Simulation summary

Calculations on orthorhombic La₄Ni₂Rh [Fdd2] with r²SCAN yield an electron–phonon mass-enhancement parameter λ of 1.39, a Σλ_ν/λ for the three lowest phonon branches (ν = 1–3) of 16 %, a Tc of 8.0 K, a superconducting Tc from anisotropic theory of 8.2 K, a critical temperature Tc estimated with McMillan's equation of 7.6 K and an Allen-Dynes superconducting critical temperature of 8.3 K.

In experiments on SnTaS2 (P63/mmc), the electron–phonon coupling constant is 0.66 (by McMillan's formula, McMillan formula from Tc and Debye temperature) and the superconducting temperature is 3 K (by electrical resistivity, on a single crystal). Calculations on SnTaS2 [P63/mmc] with PBEsol + SOC yield an electron–phonon mass-enhancement parameter λ of 0.51, a Σλ_ν/λ for the three lowest phonon branches (ν = 1–3) of 31 %, a Tc of 0.92 K, a superconducting Tc from anisotropic theory of 1.4 K, a critical temperature Tc estimated with McMillan's equation of 1.1 K and an Allen-Dynes superconducting critical temperature of 1.1 K.